formula & space group & method & result & observed \\
\hline
BiTh2N2 & I4/mmm & hybrid DFT (HSE06) & ΔEf -1.63 eV/atom & - \\
BeTiN2 & P-3m1 & r²SCAN+rVV10 & volume 9.5 A^3/atom & - \\
La2RuTl(001) surface & Pmmn & r²SCAN+rVV10 & E_vac − EF 2.92 eV & - \\
InOF & Fddd & DFT (r2SCAN) & volume 12.6 A^3/atom & volume = 12.48 Å³/atom (diffraction) \\
TlHgAsS3 & Cmce & r²SCAN+rVV10 & magnetic moment per atom 0.00 μ_B/atom & - \\
LuHfF7 & P21 & DFT (r2SCAN) & magnetic moment per atom 0.00 μ_B/atom & - \\
vacancy-ordered double perovskite K2PdCl6 & Fm-3m & vdW-DF-cx & volume 25.3 A^3/atom & volume = 24.86 Å³/atom (diffraction) \\
PICl4 & Pbcm & HSE06+D3 & calculated bandgap 2.95 eV & - \\
BiSCl & Pnma & DD-r²SCANH with spin-orbit coupling & difference between the lowest direct and fundamental band gaps (E_dir − Eg) in DD-r2SCANH 0.16 eV & - \\
CN/NC/P-terminated 3C-SiC(111) (1:1:1 site ratio, C face, ε = −1%) & - & VASP (PBE) & surface grafting energy 0.638 eV per site; IE 9.85 eV; EA 8.56 eV & - \\
Pt/Cu/Ru(0001) surface strained by −0.2% and held at 190 °C & - & VASP (RPBE) & min. ΔEex with the 2nd layer -0.07 eV; M-CO stretch of top-site CO 438 cm^-1; C–O stretching mode of atop-bound CO 2073 cm^-1 & - \\
Tl3TaTe4 & I-43m & r²SCAN+rVV10 & ΔEf -0.35 eV/atom & - \\
MgHf2ZrN4 & I4/mmm & DFT (r2SCAN) & volume 11.4 A^3/atom & - \\
Ba2Bi2O5 & Pbam & r²SCAN+rVV10 & crystal density 8.01 g/cm³; formation energy ΔEcp relative to the most competing phases 16 meV per atom; cohesion energy 4.78 eV/atom & - \\
Be7Te5Se2 & C2 & hybrid DFT (HSE06) & volume 20.7 A^3/atom & - \\
ZrFe2CP(112) surface & Cmcm & RPBE & H adsorption energy (RPBE) -0.77 eV & - \\